tetragonal F2 Mn1 O2 Sr2 (I4/mmm, no. 139); MACE-MPA-0 (machine-learned potential) (remark: not the ground state; doubtful: it relaxed to a cell whose proportions differ from the given one's by over 8%; without LO-TO splitting); ω_max(Γ): 461 cm-1
rhombohedral sulfur (R-3, no. 148); rVV10 (remark: without LO-TO splitting); ω_max(Γ): 430 cm-1 [measured: highest zone-centre phonon 471 cm⁻¹ (183 K, Raman)]
MgSc2In (Cmcm); DFT-PBEsol (remark: without LO-TO splitting); ω_max(Γ): 286 cm-1
L12 Ni3Ge; rVV10 (remark: without LO-TO splitting); ω_max(Γ): 278 cm-1
tetragonal Cd1 Hg2 Se5 Zn2 (I-4m2, no. 119); DFT-PBEsol (remark: without LO-TO splitting); ω_max(Γ): 211 cm-1
tetragonal Te1 V2 (P4/nmm, no. 129); DFT (LDA) (remark: without LO-TO splitting); ω_max(Γ): 314 cm-1
CuMn2As2O8 (P-1); DFT-PBEsol (remark: without LO-TO splitting); ω_max(Γ): 802 cm-1
cubic B1 Pt3 Zr1 (Pm-3m, no. 221); DFT-r2SCAN (remark: without LO-TO splitting); ω_max(Γ): 463 cm-1
monoclinic Cd4 S3 Se1 Te2 Zn2 (C2, no. 5), -1.5% equibiaxial strain in (001); Stillinger-Weber (force field) (remark: without LO-TO splitting); ω_max(Γ): 416 cm-1
tetragonal Ge1 P2 Sn1 (I-42d, no. 122); DFT-HSE06 (remark: without LO-TO splitting); ω_max(Γ): 373 cm-1
monoclinic Bi2 Ge1 In2 (C2/m, no. 12); DFT-PBEsol (remark: without LO-TO splitting); ω_max(Γ): 122 cm-1
PbTe (P63/mmc); DFT-PBEsol (remark: without LO-TO splitting); ω_max(Γ): 108 cm-1 [measured: PbTe (Fm-3m): highest zone-centre phonon 31.69 cm⁻¹ (300 K, zone-centre TO phonon)]
cubic Al1 Pd2 V1 (Fm-3m, no. 225); DFT-HSE06 (remark: not the ground state; without LO-TO splitting); ω_max(Γ): 253 cm-1
trigonal Ge2 Hf1 N2 Zr3 (P3m1, no. 156); MACE-MPA-0 (machine-learned potential) (remark: without LO-TO splitting); ω_max(Γ): 436 cm-1
rhombohedral Ag8 F6 S1 (R-3, no. 148), +1.5% equibiaxial strain in (10-10); DFT-r2SCAN (remark: without LO-TO splitting); ω_max(Γ): 354 cm-1
cubic La1 Mg3 (Pm-3m, no. 221); DFT-PBEsol (remark: without LO-TO splitting); ω_max(Γ): 200 cm-1
Li3AsO4 (I-42m); PET-OMat-S (machine-learned potential) (remark: without LO-TO splitting); ω_max(Γ): 765 cm-1 [measured: Li3AsO4 (Pnma): highest zone-centre phonon 888 cm⁻¹ (powder, infrared absorption)]
orthorhombic Ag2 Ga1 In1 O4 (Pnnm, no. 58); DFT-PBEsol (remark: without LO-TO splitting); ω_max(Γ): 660 cm-1
cubic tungsten (Pm-3n, no. 223), -2.4% equibiaxial strain in (110); DFT-PBEsol (remark: without LO-TO splitting); ω_max(Γ): 280 cm-1
hexagonal Ca2 I1 N1 (P6_3/mmc, no. 194); DFT-r2SCAN (remark: without LO-TO splitting); ω_max(Γ): 469 cm-1
trigonal As2 Ga3 In3 P4 (P3m1, no. 156); DFT-r2SCAN (remark: without LO-TO splitting); ω_max(Γ): 373 cm-1
cubic Cr2 V1 W1 (Fm-3m, no. 225); DFT (LDA) (remark: without LO-TO splitting); ω_max(Γ): 314 cm-1
MgCd2AsClI2 (Pm); DFT-PBEsol (remark: without LO-TO splitting); ω_max(Γ): 300 cm-1
rhombohedral Mo2 Ta5 (R-3m, no. 166); DFT-PBEsol (remark: without LO-TO splitting); ω_max(Γ): 218 cm-1